Computed values

fluorite-type PtSn2 (Fm-3m) was studied in DFT-PBEsol (remark: without LO-TO splitting), where its top optical phonon equals 144 cm⁻¹.
Within DFT-r2SCAN, TaSiC$_{2}$ (#160) (remark: without LO-TO splitting) is found to have a top optical phonon of 730 cm⁻¹.
Within DFT-PBEsol, TiNbN2 (P-6m2) (remark: without LO-TO splitting) is found to have a top optical phonon of 634 cm⁻¹.
CdHgS$_{2}$ (#160) was studied in DFT-PBEsol (remark: without LO-TO splitting), where its top optical phonon equals 290 cm⁻¹.
Within DFT-PBEsol, MgHgS2 (P-4m2) (remark: without LO-TO splitting) is found to have a top optical phonon of 347 cm⁻¹.
TiMoN$_{2}$ (#187) was studied in DFT-PBEsol (remark: without LO-TO splitting), where its top optical phonon equals 620 cm⁻¹.
hexagonal cadmium sulphide was studied in PET-OMat-S (machine-learned potential) (remark: without LO-TO splitting), where its top optical phonon equals 281 cm⁻¹. In experiments on CdS (F-43m), the highest zone-centre phonon is 246 cm⁻¹ (film, 4.1 nm, 100 K, in situ resonant Raman).
Within PET-OMAD-S (machine-learned potential), BeZrSi (P63/mmc) (remark: without LO-TO splitting) is found to have a top optical phonon of 675 cm⁻¹.
Within DFT-PBEsol, hcp cadmium (#194) (+1.6% [0001] uniaxial strain) (remark: doubtful; without LO-TO splitting) is found to have a top optical phonon of 87 cm⁻¹.
YRh$_{3}$Al (#221) was studied in DFT (LDA) (remark: without LO-TO splitting), where its top optical phonon equals 537 cm⁻¹.
Within GFN1-xTB (tight binding), hexagonal close-packed titanium (P = 6 GPa) (remark: without LO-TO splitting) is found to have a top optical phonon of 319 cm⁻¹.
Within DFT-PBEsol, inverse perovskite Sr$_{3}$NSb (P = 3 GPa) (remark: without LO-TO splitting) is found to have a top optical phonon of 265 cm⁻¹.
cadmium germanium nitride (CdGeN$_{2}$) (#166) was studied in PBE+D3(BJ) (remark: without LO-TO splitting), where its top optical phonon equals 594 cm⁻¹.
Within DFT-PBEsol, RbO$_{3}$Br (#160) ((0001) biaxial strain, ε = -1%) (remark: without LO-TO splitting) is found to have a top optical phonon of 772 cm⁻¹.
Within DFT-PBEsol, HfTi$_{2}$C$_{3}$ (#164) (remark: without LO-TO splitting) is found to have a top optical phonon of 692 cm⁻¹.
Within DFT-PBEsol, AlBP$_{2}$ (#156) (remark: without LO-TO splitting) is found to have a top optical phonon of 696 cm⁻¹.
WMoC (#119) was studied in DFT-PBEsol (remark: without LO-TO splitting), where its top optical phonon equals 764 cm⁻¹.
CdZnS$_{2}$ (#115) (+2.4% biaxial (001) strain at constant perpendicular cell length) was studied in PBE+D3(BJ) (remark: without LO-TO splitting), where its top optical phonon equals 285 cm⁻¹.
Within PET-OMAD-S (machine-learned potential), LiYTe2 (R-3m) (remark: without LO-TO splitting) is found to have a top optical phonon of 228 cm⁻¹.
Within DFT-r2SCAN, osmium (Os) (#194) (remark: without LO-TO splitting) is found to have a top optical phonon of 220 cm⁻¹.
Within DFT-PBE, HfNiGe (#216) (remark: without LO-TO splitting) is found to have a top optical phonon of 240 cm⁻¹.
Within DFT-PBEsol, ScPt$_{2}$ (#227) (remark: without LO-TO splitting) is found to have a top optical phonon of 269 cm⁻¹.
Within DFT-PBEsol, CoCu$_{2}$Al (#123) (remark: without LO-TO splitting) is found to have a top optical phonon of 327 cm⁻¹.
Within DFT-PBEsol, ε-titanium hydride (#139) (remark: without LO-TO splitting) is found to have a top optical phonon of 1375 cm⁻¹.
beta1-Cu$_{3}$Al (#225) ((001) biaxial strain, ε = +1.6%) was studied in EAM (force field) (remark: without LO-TO splitting), where its top optical phonon equals 370 cm⁻¹.
Within PET-OMAD-S (machine-learned potential), rocksalt tantalum carbide (P = 2.5 GPa) (remark: without LO-TO splitting) is found to have a top optical phonon of 572 cm⁻¹.
PdAgSnSb (#156) was studied in DFT-PBEsol (remark: without LO-TO splitting), where its top optical phonon equals 194 cm⁻¹.
Within PET-OMAD-S (machine-learned potential), chalcopyrite lithium gallium telluride (P = 1 GPa) (remark: without LO-TO splitting) is found to have a top optical phonon of 354 cm⁻¹. As measured, LiGaTe2 (I-42d) at ambient pressure has a highest zone-centre phonon of 340 cm⁻¹ (Raman and infrared spectra).
Within DFT-PBE, γ-molybdenum monocarbide (remark: without LO-TO splitting) is found to have a top optical phonon of 592 cm⁻¹.
Within PET-OMat-S (machine-learned potential), TiTaCu$_{2}$ (#47) (remark: without LO-TO splitting) is found to have a top optical phonon of 245 cm⁻¹.
B1 niobium monocarbide (+1.6% biaxial (111) strain at constant perpendicular cell length) was studied in DFT-r2SCAN (remark: without LO-TO splitting), where its top optical phonon equals 480 cm⁻¹. In the lab, unstrained NbC (Fm-3m) shows a zone-centre TO phonon of 17 THz (zone-centre optical mode, TO and LO not distinguished).
cubic rubidium selenide was studied in DFT-PBEsol (remark: without LO-TO splitting), where its top optical phonon equals 100 cm⁻¹.